Calculated properties

PBEsol predicts that rock-salt ZrC in Fm-3m has a volume of 12.7 Å³ per atom. Experimentally, it has a volume of 12.98 Å³/atom (298 K, diffraction).
PBE predicts that cubic Ag1 Co3 in #221 has a volume of 12.6 Å³ per atom.
PBE+D3(BJ) gives paraguanajuatite (bismuth selenide) a volume of 28.1 Å³ per atom. Measurements on it find a volume of 28.38 Å³/atom (diffraction).
PBE gives rhombohedral silver indium telluride in #160 a volume of 35.2 Å³ per atom. When AgInTe2 (I-42d) is measured, the volume is 33.02 Å³/atom (diffraction).
rigid-ion Morse (force field) gives monoclinic Ba1 Ca1 O6 Ti2 in #8 (remark: doubtful) a volume of 12.1 Å³ per atom.
PBE predicts that LiNbO3-type zinc metagermanate in #161 has a volume of 10.1 Å³ per atom.
PET-OMAD-S (machine-learned potential) gives rhombohedral Al1 As1 Bi1 Ga1 in #160 a volume of 27.2 Å³ per atom.
PBE predicts that rhombohedral Cl12 Cs4 Ga2 Li1 Na1 in #160 has a volume of 29.1 Å³ per atom.